DFT results

(11-20)-oriented KTiSe2 surface (R3m), 5.6 Å slab / LDA / net magnetic moment: 0.00 μB/atom
SiGe7 (P3m1), neutral Ge vacancy (VGe) (site 4 of 7), 32-atom cell, Ge-rich growth conditions / PBEsol (remark: doubtful) / formation energy: 2.13 eV
Ti3Ta3Al2C4 (P3m1), Ge on the Al site (GeAl) (next to 6 Al and 6 Ta), 1-in-8 replacement / PBE / density of states within about 0.4 eV of the Fermi level: 0.332 states/eV per atom
MgZnO2 (R3m) / PBE / lattice constant a: 3.270 Å / lattice constant c: 15.90 Å / density: 4.118 g/cm³ / mean distance to the nearest neighbour: 1.991 Å / shortest distance between two atoms: 1.986 Å
HfZrGe2O8 (P2) / r²SCAN (remark: doubtful) / hole mass (harmonic mean over directions): 2.769 m_e
Cr3Si-type Nb3Al, neutral Al vacancy (VAl), calculated in a cell of 32 atoms / PBEsol / density of states within about 0.4 eV of the Fermi level: 1.284 states/eV per atom
Mg4CdCuO6 (P2/m), neutral O vacancy (VO) (site 3 of 4), calculated in a cell of 24 atoms / LDA (remark: doubtful: the moment doesn't fit the electron count, so bands are partly filled on this k-mesh) / net spin moment of the cell: 0.502 μB / largest spin moment on one atom: 0.193 μB
(0001)-oriented hcp Ru surface, 17.0 Å slab / MS2 / work function: 5.04 eV; vs experiment: work function = 5.4 eV ((0001) face)
Mg2SnSiN4 (Pc), neutral N vacancy (VN) (site 1 of 4), 32 atoms per supercell, pure elements as reference / PBEsol / formation energy: 4.80 eV
(001)-oriented MgCuAs surface (P4/nmm), 19.0 Å slab / PBE / surface energy: 0.55 J/m2
RbSn4P3O12 (F-43c) / r²SCAN / density: 3.914 g/cm³ / mean distance to the nearest neighbour: 1.726 Å / lattice constant a: 14.21 Å / mean distance from Rb to its 12 nearest neighbours: 2.956 Å
KCdSb (P4/nmm), neutral Cd vacancy, 24-atom cell / r²SCAN / mean outward shift of the defect site's first shell of neighbours: 0.017 Å / largest shift of a host atom: 0.130 Å